Simulation summary

1. K8CrO6 (P63cm): PBE+U largest on-site spin moment 1.990 μB
2. ScGe2SbSe5 (P3m1): DFT-LDA calculated smallest valence-to-conduction band gap at the same k-point 0.634 eV
3. Cs3CuO (P63/mmc), -1% uniaxial deformation along [1-100]: DFT (PBEsol) a 7.728 Å, c lattice constant 6.989 Å, crystallographic density Dx 4.369 g cm⁻³, mean nearest-neighbor separation 2.981 Å, shortest bond length from Cu to its first coordination sphere 3.865 Å, longest center-to-vertex distance in the Cu coordination polyhedron 4.207 Å
4. RuFe2Pd (P4/mmm), pressure: 2 GPa: r2SCAN meta-GGA (remark: doubtful) magnetization M 0.00 Bohr magnetons per atom
5. LaScBiAlO6 (R3), -3.6% uniaxial deformation along [1-100]: DFT (PBE) calculated smallest valence-to-conduction band gap at the same k-point 2.712 eV
6. CuGaSTe (R3m): DFT (PBEsol) (remark: doubtful: the gap is so narrow that the bands may be crossed or inverted) calculated smallest valence-to-conduction band gap at the same k-point 0.467 eV
7. In8P3As5 (Amm2): GFN1-xTB (tight binding) shear modulus (VRH average) 17.54 GPa, E_VRH 47.81 GPa, Poisson's ratio νH in the Hill approximation 0.363, calculated Vickers hardness (empirical relation) 2.649 GPa, longitudinal wave velocity of the polycrystalline aggregate 3.943 km s⁻¹, aggregate shear-wave velocity VS 1.830 km s⁻¹
8. NiCu7In4 (P-3m1): r2SCAN meta-GGA enthalpy of formation 0.02 eV per atom
9. HfMoO5 (Pm): DFT (PBE) enthalpy of formation -2.53 eV per atom
10. β-Si3N4 (P63/m), +0.8% biaxial strain in the (0001) plane: PET-OMAD-S (machine-learned potential) average volume per atom 10.6 Å3/atom; vs measured: unstrained Si3N4 (P63/m): volume 10.40 Å³/atom (295 K, diffraction)
11. Sc2Cl3Br3 (Pm): PET-MAD-S 1.6 (machine-learned potential) shear modulus (VRH average) 9.34 GPa, E_VRH 22.16 GPa
12. TaCrN2 (P4/mmm), +4.5% biaxial (001) strain at constant perpendicular cell length: DFT (PBEsol) N(E) within ~0.2 eV of EF 0.458 states/eV per atom, average band velocity magnitude at EF 6.059 10⁵ m/s, spin polarisation in the vicinity of the Fermi level 14.89 %, largest on-site spin moment 2.617 μB, strain energy per atom 74.73 meV/atom, average in-plane stress (tensile positive) 23.99 GPa
13. BaZn2B2 (I4/mmm): DFT (PBE) average volume per atom 17.4 Å3/atom
14. Ruddlesden-Popper Ba2ZrO4 (I4/mmm): DFT (PBEsol) average volume per atom 16.8 Å3/atom; vs measured: volume 17.16 Å³/atom (diffraction)
15. ZrTi3O8 (C222), +1% uniaxial strain along [001]: DFT (PBE) longest center-to-vertex distance in the O coordination polyhedron 2.125 Å, avg. transverse strain εT -0.421 %
16. MnFePd2 (I-4m2): DFT (PBE) (remark: doubtful) c lattice constant 8.088 Å
17. RbInTi2O6 (I-42m), pressure: 4 GPa: PW91 calculated Eg 1.62 eV
18. HfZrN2F2 (P-4m2): HSE06@PBE calculated smallest valence-to-conduction band gap at the same k-point 5.364 eV
19. ZrO2 (Pca21), (001) in-plane biaxial strain of +0.5%: DFT (PBE) directional harmonic mean hole mass ⟨1/mh*⟩⁻¹ 1.880 mₑ, strain energy per atom 0.712 meV/atom, average in-plane stress (tensile positive) 1.919 GPa
20. Si2CO6 (C2), at 4 GPa: HSE06@PBE calculated Eg 8.68 eV
21. In2SeS, two-dimensional crystal, uniaxial ε = +1.2% along the shortest lattice translation: DFT (PBE) in-plane lateral strain -0.339 %
22. Pd2Ge (P63/mmc): DFT (PBEsol) (remark: doubtful: the k-mesh, or the interpolation on it, may be too coarse) N(E) within ~0.2 eV of EF 0.518 states/eV per atom
23. Au6BSi2 (P-62m): DFT (PBEsol) (remark: doubtful) c lattice constant 2.771 Å
24. GaPO4 (I-4), under uniaxial strain of +3.6% in the [110] direction, other dimensions fixed: r2SCAN meta-GGA calculated Eg 5.48 eV; vs measured: unstrained GaPO4 (P3121): band gap 7.1 eV